Calculated properties

Q: What does r²SCAN give for Ge2In2STe4 (Cm)?
A: The heat of formation is -0.19 eV/atom.

Task: estimate the PBE result for RuMoN₂ (R3̄m).
Answer: heat of formation 0.37 eV/atom

Q: What does PET-OMat-S (machine-learned potential) give for RuRh (R3̄m)?
A: The atomic volume is 13.9 Å³/atom.

Task: estimate the PBEsol result for HfZrSi₂O₈ (Immm).
Answer: heat of formation -2.99 eV/atom

Task: estimate the PBEsol result for B1 tantalum(IV) carbide (+1.5% strain applied along the [001] axis).
Answer: atomic volume 11.1 Å³/atom
Experimentally, unstrained TaC (Fm-3m) has a volume of 11.04 Å³/atom (diffraction).

Task: estimate the PBEsol result for SmSbTe (P4/nmm) (+2.25% shear strain between [110] and [001]).
Answer: net magnetic moment μ 1.78 μB/atom

Q: What does PBEsol give for AuCu₆ (R3̄m)?
A: The electronic density of states near the Fermi level (within about 0.2 eV) is 0.301 states/eV per atom.

Task: estimate the PBE result for Li₂NbOsS₆ (R3̄) (under an applied pressure of 4 GPa).
Answer: theoretical Eg 0.00 eV

Q: What does PBE give for HfTiS4 (R-3m)?
A: The electronic density of states near the Fermi level (within about 0.2 eV) is 0.397 states/eV per atom.

Task: estimate the PBEsol result for GeTa4C4Sn (P3m1) (+2.25% shear strain between [11-20] and [1-100]).
Answer: electronic density of states near the Fermi level (within about 0.2 eV) 0.309 states/eV per atom, E_strained − E_unstrained 0.316 meV atom⁻¹ and shear stress σs 0.220 GPa

Task: estimate the r²SCAN result for SrCaNb₂O₆ (P4/mmm) (remark: doubtful).
Answer: electronic density of states near the Fermi level (within about 0.2 eV) 0.244 states/eV per atom

Task: estimate the LDA result for rock-salt TiC (Fm-3m).
Answer: atomic volume 9.6 Å³/atom
In experiments on it, the volume is 10.13 Å³/atom (diffraction).

Q: What does PBE+U give for SnCrO₂F₂ (C2/c)?
A: The largest single-site spin moment (m_max) is 2.910 Bohr magnetons.

Task: estimate the LDA result for Si₃GeSn₂ (Imm2).
Answer: elastic-constant Debye temperature TD 356.9 K

Task: estimate the PBE+U result for GdPd₂C₂ (Fddd).
Answer: heat of formation 0.43 eV/atom

Task: estimate the PET-OMat-S (machine-learned potential) result for CoPdSi₂Ge₂ (R3̄m).
Answer: elastic stiffness coefficient c44 45.63 GPa